Calculated properties

Within OFR2, Sn3Si6C (space group Imm2) is found to have a volume per atom of 21.5 Å³/atom. Within DFT (r2SCAN), rhombohedral Al1 H6 Ni1 (space group R-3, no. 148) is found to have a volume per atom of 7.8 Å³/atom. Within DFT (LDA), triclinic copper selenite (space group P-1, no. 2) (at p = 8 GPa) (remark: not the ground state) is found to have a volume per atom of 10.4 Å³/atom. When CuSeO3 (P21/c) at ambient pressure is measured, the volume is 13.36 Å³/atom (diffraction). tetragonal magnesium germanium phosphide (space group I-42d, no. 122) (biaxial ε<sub>∥</sub> = -1%, (100) plane) was studied in HISS+SOC, where its volume per atom equals 21.5 Å³/atom. tetragonal Al1 Ga1 Mg6 (space group P4/mmm, no. 123) was studied in r²SCAN+SOC, where its volume per atom equals 20.4 Å³/atom. Within r²SCAN+SOC, tetragonal Ga2 Rh3 Zn1 (space group P4/mmm, no. 123) is found to have a volume per atom of 13.4 Å³/atom. Cu2CdGeSTe3 (space group Cm) was studied in hybrid DFT (HSE06), where its volume per atom equals 26.5 Å³/atom. tetragonal Ca1 H8 Sr3 (space group I4/mmm, no. 139) was studied in DFT (LDA), where its volume per atom equals 14.9 Å³/atom. Within DFT (r2SCAN), In3B2P2As3 (space group R3m) is found to have a volume per atom of 21.4 Å³/atom. Within DFT (r2SCAN), tetragonal In6 Ir1 (space group P4/mmm, no. 123) (biaxial ε<sub>∥</sub> = -1%, (001) plane) is found to have a volume per atom of 23.9 Å³/atom. Within PET-OMAD-S (machine-learned potential), AuInSe2 (space group P1) is found to have a volume per atom of 25.6 Å³/atom. Within DFT-PBEsol, tetragonal Al1 Cu1 In1 Li1 S4 (space group I-4, no. 82) is found to have a volume per atom of 20.0 Å³/atom. LiTiPtIn (space group F-43m) was studied in DFT-PBEsol, where its volume per atom equals 15.5 Å³/atom. 2H-silicon carbide (space group P6<sub>3</sub>mc, no. 186) (biaxial ε<sub>∥</sub> = -1.5%, (11-20) plane) was studied in Tersoff (force field), where its volume per atom equals 9.8 Å³/atom. Experiment gives unstrained SiC (P63mc) a volume of 10.34 Å³/atom (diffraction). tetragonal Ag1 F1 Pb1 Se1 (space group P4/nmm, no. 129) (biaxial ε<sub>∥</sub> = -0.5%, (001) plane) was studied in N12, where its volume per atom equals 19.7 Å³/atom. hexagonal F2 I1 Rb1 (space group P6<sub>3</sub>/mmc, no. 194) was studied in DFT (r2SCAN), where its volume per atom equals 28.8 Å³/atom.